Crystal, Symmetry, Case, Theory, Remark, ΔE_f [eV/atom], lab value
MoNb₂TaW₂, "Amm2, No. 38", -, SCAN+rVV10, doubtful: it includes the strain energy of another functional's geometry, -0.1, -
NbRh, "Pmma, No. 51", -, PET-OMat-S (machine-learned potential), -, -0.4, -
AuPt₃Sb₈, "R3̄, No. 148", -, hybrid DFT (HSE06), doubtful: it includes the strain energy of another functional's geometry, -0.5, -
BaPt2GeBi, P21/m, -, rMS-RPBEl, doubtful: it includes the strain energy of another functional's geometry, -0.7, -
As₇BrCuPS₇, "P2₁/c, No. 14", -, HSE06+D3(BJ), -, -0.3, -
AlCuLaSi₂, "I4̄m2, No. 119", -, WC, doubtful: it includes the strain energy of another functional's geometry, -0.5, -
MnReTa₂, "Pmma, No. 51", -, DFT (r2SCAN), -, -0.3, -
Ca₄Co₃NiO₄, "Fmmm, No. 69", -, DFT (r2SCAN), doubtful: it includes the strain energy of another functional's geometry, -1.5, -
CdCu₂SSe₃Si, "Cm, No. 8", -, DFT-PBEsol, -, -0.4, -
AuCoCu₄Sn₆, "P3̄m1, No. 164", -, DFT (r2SCAN), -, 0.0, -
ScO (scandium monoxide), "R3̄m, No. 166", -, MACE-MPA-0 (machine-learned potential), -, -2.9, -
ZrTiO₄ (zirconium titanate), "Pmma, No. 51", -, MACE-MPA-0 (machine-learned potential), -, -3.3, ZrTiO4 (Pbcn): formation enthalpy = -2024.1 kJ/mol (298 K)
GeSn₄Te₅, "R3̄m, No. 166", -, PET-MAD-S 1.6 (machine-learned potential), -, -0.2, -
CaCs₂S₂Se₂Zn₂, "C2/m, No. 12", -, WC, -, -1.2, -
AsBa₈H₄Sb₃, "I4mm, No. 107", -, hybrid DFT (HSE06), -, -1.0, -
HfSeTe, "F4̄3m, No. 216", -, MACE-MPA-0 (machine-learned potential), -, -1.1, -
C40 titanium disilicide, "P6₂22, No. 180", -, DFT-PBEsol, -, -0.7, TiSi2 (Fddd): formation enthalpy = -160 kJ/mol (mass spectrometry)
Br₂GeI₂Rb₂, "I4/mmm, No. 139", -, PET-OMat-S+D3(BJ) (machine-learned potential), -, -1.4, -
SSe₃Zr₂, "Pmn2₁, No. 31", "2D sheet, 1-layer slab", r²SCAN+rVV10, -, -1.6, -
AsC₂Hf₄Te, "P6̄m2, No. 187", -, rev-vdW-DF2, doubtful: it includes the strain energy of another functional's geometry, -1.0, -
Rh₂Ta₃V₃, "R32, No. 155", -, DFT-PBEsol, -, -0.3, -
Ta5W4Pd, P4/mmm, -, PET-MAD-S 1.6 (machine-learned potential), -, -0.1, -
Hg₂MgSSe₂, "Cmc2₁, No. 36", -, hybrid DFT (HSE06), -, -0.7, -
Pb₄S₅Sn, "I4/m, No. 87", -, hybrid DFT (HSE06), -, -0.5, -